First-principles data

Calculations on Zn3BeSeTe3 in Cm, monoclinic with DD-PBE0 yield a theoretical E_gap of 1.9 eV. Calculations on Sr4Ti3O10 in I4/mmm (+0.5% biaxial strain in the (001) plane) with AM05 yield an energy difference ΔE with respect to the unstrained lattice of 0.509 meV per atom and a mean in-plane normal stress in the tension-positive convention of 1.551 GPa. With MACE-MPA-0 (machine-learned potential), we obtain for Ba10LaMg in I4/mmm (remark: doubtful: it relaxed to a cell whose proportions differ from the given one's by over 8%) a lowest zone-centre optic mode frequency (negative when imaginary) of 28.01 1/cm. With DFT-PBEsol, we obtain for CdPb4Te3Se2 in C2/m, monoclinic an E_f of -0.4 eV per atom. Calculations on SnBr2I2 in C2/c, monoclinic (P = 1.5 GPa) with r2SCAN+D3(BJ) yield a cell volume per atom of 36 Å3/atom. With N12, we obtain for LaIrGa3 in I4mm a lowest zone-centre optic mode frequency (negative when imaginary) of 73.51 1/cm. Calculations on Sn4HfS3Se7 in P3m1, trigonal with TASK yield a hole conductivity effective mass (directional harmonic mean) of 0.344 m_e. With PET-OMat-S+D3(BJ) (machine-learned potential), we obtain for BiMgSbF12 in P1, triclinic ((001) plane strained biaxially by +1.5%) (remark: without LO-TO splitting) an ω_max(Γ) of 670 1/cm. Calculations on BaSeCl in Immm, orthorhombic with DFT-r2SCAN yield a static dielectric constant of 7. With DFT-r2SCAN, we obtain for Sn2Cd3Se4Te in R3m, rhombohedral (cell parameters taken from Pb3Sn2Se4Te) an avg. NN distance rNN of 2.817 Å and a mean bond length between the Cd site and its 6 nearest neighbours of 3.102 Å. Calculations on AgBa2P in R-3m, rhombohedral with DFT-PBEsol yield a Debye characteristic temperature from elastic data of 162.8 K. With PET-OMat-S (machine-learned potential), we obtain for BeNaAs in P4/nmm, tetragonal a cell volume per atom of 18 Å3/atom. Experiment gives BeNaAs (P63/mmc) a volume of 18.85 Å³/atom (diffraction). With DFT-PBEsol, we obtain for Y2LiSn in P4/mmm (remark: without LO-TO splitting) an ω_max(Γ) of 343 1/cm. With r2SCAN+SOC, we obtain for AlAu2Zr in P63/mmc, hexagonal a theoretical E_gap of 0.0 eV. Calculations on Au3Cu2Ca in P6/mmm, hexagonal with r2SCAN+SOC yield an average DOS within approximately ±0.2 eV of the Fermi level of 0.392 states/eV per atom. With DFT (LDA), we obtain for Rh2Ni2Mg3In in Fmmm an average DOS within approximately ±0.2 eV of the Fermi level of 0.224 states/eV per atom. With DFT (LDA), we obtain for Ca5S4Se in C2/m (remark: without LO-TO splitting) an ω_max(Γ) of 288 1/cm. Calculations on Ba2MgSe2Cl2 in I4/mmm with GW (G0W0@HSE06) yield a theoretical minimum direct band gap of 4.179 eV. Calculations on As2CuO4 in P4/ncc with SevenNet-0 (machine-learned potential) (remark: not the ground state; without LO-TO splitting) yield an ω_max(Γ) of 613 1/cm. In experiments on As2CuO4 (P42/mbc), the highest zone-centre phonon is 810 cm⁻¹ (micro-Raman). With mBJ, we obtain for ordered Ba0.5Ca0.5As in P-6m2, hexagonal a theoretical E_gap of 0.7 eV. Calculations on Cs2SrMgBi2 in P-4m2 with HSE12 yield a lowest zone-centre optic mode frequency (negative when imaginary) of 39.20 1/cm. Calculations on ordered Ta0.5Nb0.5Pd in P4/mmm, tetragonal with TPSS yield an E_f of -0.3 eV per atom. With PET-MAD-S 1.6 (machine-learned potential), we obtain for AuAg2K3F6 in C2/m, monoclinic a cell volume per atom of 21 Å3/atom. Calculations on PbZnSnS3 in P3m1 with DFT-r2SCAN yield a theoretical E_gap of 0.0 eV. Calculations on Nb4CuGa in I422 with SevenNet-0 (machine-learned potential) yield an E_f of -0.1 eV per atom. Calculations on orthorhombic copper germanate with HSE03 (remark: not the ground state) yield a magnetic moment of 0.2 μB/atom. Calculations on delta-AuSn in P63/mmc with SevenNet-l3i5 (machine-learned potential) (remark: without LO-TO splitting) yield an ω_max(Γ) of 109 1/cm. With DFT (LDA), we obtain for Cd2Ba in P6/mmm, hexagonal an average DOS within approximately ±0.2 eV of the Fermi level of 0.650 states/eV per atom, a modulus of rigidity (Hill average) of 9.76 GPa, a Young's modulus (Voigt–Reuss–Hill average) of 25.75 GPa, an elastic stiffness c11 of 85.39 GPa, an elastic stiffness c12 of 37.85 GPa and an elastic stiffness c13 of 31.54 GPa. With DFT-PBEsol, we obtain for Ga2SrS2Se2 in Cccm, orthorhombic (remark: without LO-TO splitting) an ω_max(Γ) of 368 1/cm. Calculations on RhRuMnGe in F-43m, cubic with DFT-r2SCAN yield an average DOS within approximately ±0.2 eV of the Fermi level of 0.554 states/eV per atom, a mean magnitude of the group velocity on the Fermi surface of 2.807 10⁵ m/s, a spin polarization near the Fermi level of 88.25 % and a highest spin moment of any atom of 3.585 Bohr magnetons. Calculations on Zn7Zr in Fm-3m, cubic with DFT-HSE06 yield a cell volume per atom of 17 Å3/atom. With DFT-PBEsol, we obtain for Sn2Mo in I4/mcm, tetragonal an E_f of -0.1 eV per atom.